N2SeS2O2 [C2/c], at 2 GPa / rVV10 / volume: 16.0 Å³/atom
D022 TaPd3 [I4/mmm, #139] / AM05 / volume: 14.9 Å³/atom [experiment: volume 15.01 Å³/atom (diffraction)]
Rb2AsBr5 [I4mm] / BLYP / volume: 43.0 Å³/atom
CdTl4Sb4Se [R3m, #160] / optB88-vdW / volume: 38.0 Å³/atom
CdZn3Te4 [P-4m2] / GGA-PBEsol / volume: 29.4 Å³/atom
Sb3AsO4F4 [P1, #1] / rVV10 / volume: 16.8 Å³/atom
MgInGa4S8 [F-43m, #216], -3% uniaxial strain along [111] / CHGNet 0.3.0 (machine-learned potential) / volume: 20.5 Å³/atom
Ga3AlN4 [P3m1, #156], +2.4% biaxial strain in the (0001) plane / LDA / volume: 11.3 Å³/atom
CsLi2BiBr6 [R-3, #148] / SevenNet-0 (machine-learned potential) / volume: 38.5 Å³/atom
TaSiC2 [P63mc] / SCAN / volume: 12.2 Å³/atom
GaAlP2 [R3m, #160], +0.75% biaxial strain in the (0001) plane / GFN1-xTB (tight binding) / volume: 22.1 Å³/atom
Ca5NbO6 [C2/m], +2.4% uniaxial strain along [100] / GGA-PBEsol / volume: 12.9 Å³/atom
Ag2CdGeSe2Te2 [C2, #5], -0.5% uniaxial strain along [010] / GGA-PBEsol / volume: 28.2 Å³/atom
YPd2Al3 [P6/mmm, #191], -1.5% biaxial strain in the (10-10) plane / HISS / volume: 17.1 Å³/atom
CrSbF6 [R-3] / r²SCAN (remark: doubtful: two programs disagree under PBEsol) / volume: 14.4 Å³/atom
PdNi2Ge4 [R-3m] / r²SCAN / volume: 15.2 Å³/atom